Simulation summary

| Formula | Symmetry | Functional | Remark | Average volume per atom [Å3/atom] | expt. |
|---|---|---|---|---|---|
| AgAu6Bi5In4 | Fmmm | HISS | - | 23 | - |
| CsLiAg2Br4 | I222 | GGA-PBEsol | doubtful: two programs disagree under PBEsol | 31 | - |
| AuBr4Na5 | C2/m | PET-MAD-S 1.6 (machine-learned potential) | - | 26 | - |
| Na2Pb2S3 | C2/m | WC | - | 28 | - |
| Bi2Se3 | P-3m1 | rev-vdW-DF2 | - | 30 | Bi2Se3 (R-3m): volume = 28.38 Å³/atom (diffraction) |
| MgSc6Sn | P-6m2 | SCAN+rVV10 | - | 23 | - |
| GeMg2O4 | Fddd | rigid-ion Morse (force field) | - | 12 | GeMg2O4 (Fd-3m): volume = 10.01 Å³/atom (diffraction) |
| Zn3Al2Te6 | R3 | r²SCAN | - | 30 | - |
| Cu4Rh3 | I4/mmm | MACE-MPA-0 (machine-learned potential) | - | 13 | - |
| B3V | C2/m | PET-OMat-S (machine-learned potential) | - | 8 | - |
| Fe10PbSn | C2/m | GGA-PBEsol | - | 13 | - |
| C2GaInV4 | P-6m2 | r²SCAN | - | 13 | - |
| CdCu2In2Se5 | Cm | SevenNet-l3i5 (machine-learned potential) | - | 26 | - |
| TaAu | P4/mmm | r²SCAN | - | 17 | - |
| SnWMoS6 | Cm | r2SCAN+D3(BJ) | - | 20 | - |
| NbVO4 | Cmcm | GGA-PBEsol | - | 13 | - |
| GeNi | P4/nmm | PET-OMat-S (machine-learned potential) | - | 13 | GeNi (Pnma): volume = 13.40 Å³/atom (diffraction) |
| Fe5PdPt4 | P2/m | PET-OMat-S (machine-learned potential) | - | 13 | - |
| Cu3Nb12Pb | Fm-3 | HSE | - | 17 | - |
| Ta4CoSi | I422 | MACE-MPA-0 (machine-learned potential) | - | 16 | - |
| Li3S3SeV | R3m | r²SCAN | doubtful: two programs disagree under PBEsol | 27 | - |
| Fe12GaSn | P2/m | r²SCAN | - | 12 | - |
| scheelite O4SrW | - | GGA-PBEsol | - | 14 | - |
| NbPd6Pt2 | C2/m | r²SCAN | - | 15 | - |
| Rb2PdN2O4Cl2 | Cmce | GGA-PBEsol | - | 20 | volume = 20.71 Å³/atom (diffraction) |
| CaCu4Al8 | I4/mmm | r²SCAN | - | 15 | - |
| Mo2Nb2TaW4 | C2/m | r²SCAN | - | 16 | - |
| Al8AsN4P3 | Cm | GGA-PBEsol | - | 15 | - |
| C2Si5Sn | Pmm2 | PET-OMat-S (machine-learned potential) | - | 15 | - |
| AlMnSi | P4/nmm | GGA-PBEsol | - | 14 | - |
| AlGa3Hf3Tl5 | F222 | SevenNet-0 (machine-learned potential) | - | 22 | - |
| BaCaLaN2 | P2/m | vdW-DF2 | - | 26 | - |